Task: estimate the r2SCAN meta-GGA result for tetragonal PbZnSSe in P4/mmm (2 GPa).
Answer: lattice constant a 3.950 Å, lattice constant c 5.748 Å, density 7.105 g/cm³, mean distance to the nearest neighbour 2.793 Å, shortest distance from Zn to its first shell of neighbours 2.793 Å and longest distance from Zn to its first shell of neighbours 2.874 Å

Q: What does DFT (PBE) give for tetragonal Rb3VSe4 in I-42m?
A: The lattice constant a is 7.300 Å, the lattice constant c is 13.51 Å, the density is 2.876 g/cm³ and the mean distance to the nearest neighbour is 2.722 Å.

Q: What does DFT (PBEsol) give for cubic RbKPtI6 in F-43m ([111] axis strained uniaxially by +0.75%)?
A: The lattice constant a is 11.12 Å, the density is 5.227 g/cm³, the mean distance to the nearest neighbour is 2.947 Å, the shortest distance from K to its first shell of neighbours is 3.920 Å, the longest distance from K to its first shell of neighbours is 3.951 Å and the mean transverse strain is -0.179 %.

Q: What does DFT (PBE) give for Tb2CoSi2 in C2/m?
A: The lattice constant a is 10.52 Å, the lattice constant b is 4.143 Å, the lattice constant c is 10.03 Å and the β of the conventional cell is 119.4 °.

Q: What does DFT (PBE) give for LiNbOH3 in P-1?
A: The lattice constant a is 4.663 Å, the lattice constant b is 5.118 Å, the lattice constant c is 5.606 Å, the density is 3.171 g/cm³ and the mean distance to the nearest neighbour is 1.903 Å.

Task: estimate the DFT (PBE) result for tetragonal Sr2RuSnO6 in P4/mmm.
Answer: lattice constant a 4.011 Å, lattice constant c 8.200 Å, density 6.181 g/cm³ and mean distance to the nearest neighbour 2.170 Å

Q: What does DFT (PBEsol) give for rhombohedral CaAl2ZrO6 in R32?
A: The lattice constant a is 5.208 Å, the lattice constant c is 12.52 Å, the density is 4.763 g/cm³, the mean distance to the nearest neighbour is 1.932 Å, the shortest distance from Al to its first shell of neighbours is 1.852 Å and the longest distance from Al to its first shell of neighbours is 1.927 Å.

Q: What does PBE+D3(BJ) give for beta-gallium(II) sulfide ((0001) in-plane biaxial strain of -0.8%)?
A: The lattice constant a is 3.560 Å, the lattice constant c is 15.45 Å, the density is 3.987 g/cm³, the mean distance to the nearest neighbour is 2.333 Å, the shortest distance from S to its first shell of neighbours is 2.333 Å and the longest distance from S to its first shell of neighbours is 2.333 Å.
In the lab, unstrained GaS (GaS type, P63/mmc) shows a = 3.586 Å. In the lab, unstrained GaS (hexagonal (lamellar), P63/mmc) shows a density of 3.86 g/cm³.

Task: estimate the r2SCAN meta-GGA result for hexagonal strontium digallide in P6/mmm ([1-100] axis strained uniaxially by -1.5%).
Answer: lattice constant a 4.262 Å, lattice constant c 4.797 Å, density 4.951 g/cm³, mean distance to the nearest neighbour 2.781 Å, shortest distance from Ga to its first shell of neighbours 2.460 Å and longest distance from Ga to its first shell of neighbours 2.478 Å
As measured, unstrained SrGa2 (AlB2 type, P6/mmm) has a = 4.344, c = 4.732 Å.

Task: estimate the DFT (PBE) result for L12 TaIr3 in Pm-3m.
Answer: lattice constant a 3.924 Å, density 20.82 g/cm³ and mean distance to the nearest neighbour 2.775 Å
Measurements on it find a = 3.889 Å (diffraction) and a density of 20.6 g/cm³ (approximate).

Q: What does DFT (PBEsol) give for PbSiO3 in Pm-3m?
A: The lattice constant a is 3.711 Å, the density is 9.201 g/cm³, the mean distance to the nearest neighbour is 2.009 Å, the shortest distance from O to its first shell of neighbours is 1.856 Å and the longest distance from O to its first shell of neighbours is 1.856 Å.
When PbSiO3 (phase not stated) is measured, the density is 6.49 g/cm³ (298 K).

Task: estimate the PBE+U result for InCr2Fe3O9 in Cmcm.
Answer: lattice constant a 9.845 Å, lattice constant b 5.690 Å and lattice constant c 12.12 Å

Task: estimate the DFT (PBEsol) result for Co2Ni2As3P in Pmm2 (at 5 GPa).
Answer: lattice constant a 3.488 Å, lattice constant b 4.879 Å, lattice constant c 6.007 Å, density 7.974 g/cm³, mean distance to the nearest neighbour 2.308 Å and shortest distance from Ni to its first shell of neighbours 2.326 Å

Task: estimate the r2SCAN meta-GGA result for hexagonal rubidium nickel chloride in P63/mmc ([0001] axis strained uniaxially by +2%).
Answer: lattice constant a 6.948 Å, lattice constant c 6.002 Å, density 3.316 g/cm³, mean distance to the nearest neighbour 2.623 Å, shortest distance from Ni to its first shell of neighbours 2.409 Å and longest distance from Ni to its first shell of neighbours 2.409 Å
Measurements on unstrained RbNiCl3 (P63/mmc) find a = 6.95, c = 5.9 Å (298 K).

Q: What does DFT (PBEsol) give for In3Al2P5 in I-4m2?
A: The lattice constant a is 4.039 Å, the lattice constant c is 28.56 Å, the density is 3.945 g/cm³, the mean distance to the nearest neighbour is 2.459 Å, the shortest distance from P to its first shell of neighbours is 2.391 Å and the longest distance from P to its first shell of neighbours is 2.533 Å.

Task: estimate the PBE+D3(BJ) result for trigonal selenium.
Answer: lattice constant a 4.040 Å, lattice constant c 5.135 Å, density 5.419 g/cm³, mean distance to the nearest neighbour 2.445 Å, shortest distance from Se to its first shell of neighbours 2.445 Å and longest distance from Se to its first shell of neighbours 2.445 Å
When Se (P3221) is measured, a = 4.35, c = 4.96 Å (A8) and the density is 4.81 g/cm³ (gray (metallic), hexagonal, 293 K).

Q: What does DFT (PBE) give for orthorhombic TiNiSi in Pnma ((001) in-plane biaxial strain of +1%)?
A: The lattice constant a is 6.220 Å, the lattice constant b is 3.700 Å, the lattice constant c is 6.982 Å, the density is 5.565 g/cm³, the mean distance to the nearest neighbour is 2.412 Å and the shortest distance from Ni to its first shell of neighbours is 2.315 Å.
Experimentally, TiNiSi (Pnma) has a = 6.139 Å (powder, Guinier X-ray diffraction, on the paper's own axes).

Q: What does PBE+D3(BJ) give for hexagonal copper(II) oxide in P63/mmc ((0001) in-plane biaxial strain of +1%)?
A: The lattice constant a is 3.237 Å, the lattice constant c is 16.75 Å, the density is 5.213 g/cm³, the mean distance to the nearest neighbour is 1.870 Å, the shortest distance from O to its first shell of neighbours is 1.869 Å and the longest distance from O to its first shell of neighbours is 1.870 Å.
Experimentally, unstrained CuO (monoclinic, C2/c) has a density of 6.4 g/cm³ (298 K).

Task: estimate the DFT (PBE) result for trigonal ordered Ge0.75Si0.25 in P3m1.
Answer: lattice constant a 4.006 Å, lattice constant c 13.14 Å, density 4.471 g/cm³ and mean distance to the nearest neighbour 2.448 Å

Q: What does DFT (PBEsol) give for an isolated sheet of ordered Cd0.5Zn0.5F2 (+2.4% uniaxial strain along the shortest lattice vector)?
A: The lattice constant a is 3.368 Å, the lattice constant b is 5.705 Å, the mean distance to the nearest neighbour is 2.080 Å, the height between the outermost atoms is 1.964 Å, the shortest distance from Cd to its first shell of neighbours is 2.232 Å and the longest distance from Cd to its first shell of neighbours is 2.240 Å.

Q: What does DFT (PBEsol) give for rhombohedral NaAgCl2 in R3m?
A: The lattice constant a is 4.271 Å, the lattice constant c is 20.60 Å, the density is 3.088 g/cm³ and the mean distance to the nearest neighbour is 2.572 Å.

Task: estimate the rev-vdW-DF2 result for V2WMoTe8 in P3m1 (-0.5% biaxial strain in the (0001) plane).
Answer: lattice constant a 3.541 Å, lattice constant c 27.71 Å, density 7.739 g/cm³, mean distance to the nearest neighbour 2.714 Å, shortest distance from W to its first shell of neighbours 2.737 Å and longest distance from W to its first shell of neighbours 2.738 Å

Q: What does PBE+D3(BJ) give for I-gold monobromide in I41/amd ((001) in-plane biaxial strain of +3%)?
A: The lattice constant a is 7.231 Å, the density is 7.860 g/cm³ and the strain normal to the (001) plane is -2.084 %.
Experimentally, unstrained AuBr (I41/amd) has a = 6.94, c = 9.252 Å (diffraction). Experimentally, unstrained AuBr (phase not stated) has a density of 7.9 g/cm³.

Task: estimate the DFT (PBEsol) result for monoclinic YSc4In2N7 in Cm ([010] axis strained uniaxially by +3.6%).
Answer: lattice constant a 13.96 Å, lattice constant b 3.370 Å, lattice constant c 7.854 Å, density 5.753 g/cm³, mean distance to the nearest neighbour 2.236 Å and shortest distance from In to its first shell of neighbours 2.208 Å

Task: estimate the PBE+D3(BJ) result for trigonal NbMoSe3S in P3m1 ((0001) in-plane biaxial strain of +3%).
Answer: lattice constant a 3.422 Å, lattice constant c 12.28 Å, density 6.104 g/cm³, mean distance to the nearest neighbour 2.539 Å, shortest distance from S to its first shell of neighbours 2.475 Å and longest distance from S to its first shell of neighbours 2.475 Å

Q: What does DFT (PBE) give for KNi2P4 in Fddd?
A: The lattice constant a is 5.219 Å, the lattice constant b is 9.619 Å and the lattice constant c is 19.03 Å.

Q: What does DFT (PBEsol) give for TaNbN2 in P-6m2?
A: The lattice constant a is 2.952 Å, the lattice constant c is 5.536 Å, the density is 12.00 g/cm³, the mean distance to the nearest neighbour is 2.194 Å, the shortest distance from N to its first shell of neighbours is 2.192 Å and the longest distance from N to its first shell of neighbours is 2.199 Å.

Q: What does DFT (PBEsol) give for orthorhombic Pb3F5I in Cmc21?
A: The lattice constant a is 4.343 Å, the lattice constant b is 7.298 Å, the lattice constant c is 22.39 Å, the density is 7.894 g/cm³, the mean distance to the nearest neighbour is 2.494 Å and the shortest distance from Pb to its first shell of neighbours is 2.315 Å.

Task: estimate the DFT (PBEsol) result for orthorhombic BaFe2P2I2 in Immm (ferromagnetic).
Answer: lattice constant a 5.091 Å, lattice constant b 7.093 Å, lattice constant c 9.997 Å, density 5.196 g/cm³ and mean distance to the nearest neighbour 2.386 Å

Q: What does DFT (PBE) give for rhombohedral ordered Si0.5Ge0.25Sn0.25 in R3m ([0001] axis strained uniaxially by -1%)?
A: The lattice constant a is 4.122 Å, the lattice constant c is 20.15 Å, the density is 4.159 g/cm³, the mean distance to the nearest neighbour is 2.468 Å, the shortest distance from Ge to its first shell of neighbours is 2.404 Å and the longest distance from Ge to its first shell of neighbours is 2.589 Å.

Task: estimate the DFT (PBE) result for trigonal NiBSi9C9 in P3m1.
Answer: lattice constant a 3.102 Å and lattice constant c 25.72 Å

Task: estimate the DFT (PBEsol) result for anatase titania ((110) in-plane biaxial strain of -1%).
Answer: lattice constant a 3.775 Å, lattice constant c 9.468 Å, density 3.932 g/cm³, mean distance to the nearest neighbour 1.928 Å, shortest distance from Ti to its first shell of neighbours 1.928 Å and longest distance from Ti to its first shell of neighbours 1.977 Å
As measured, unstrained TiO2 (anatase, I41/amd) has a = 3.789, c = 9.537 Å and a density of 3.84 g/cm³.